DFT results

HSE06 with spin-orbit coupling run on Ag₂CdSiS₄ (I4̄2m) finished: band gap with spin-orbit coupling in HSE06 = 2.11 eV, spin splitting at the valence edge in HSE06 = 3 meV, linear coefficient of the valence edge's spin splitting in HSE06 = 0.14 eV Å, share of Rashba's pattern in the valence edge's spins in HSE06 = 14 %, share of the valence edge's spins on one axis in HSE06 = 85 %, overall share of the valence edge's spins on one axis in HSE06 = 50 %; vs measured: Ag2CdSiS4 (Pmn21): band gap = 2.56 eV (powder, diffuse reflectance)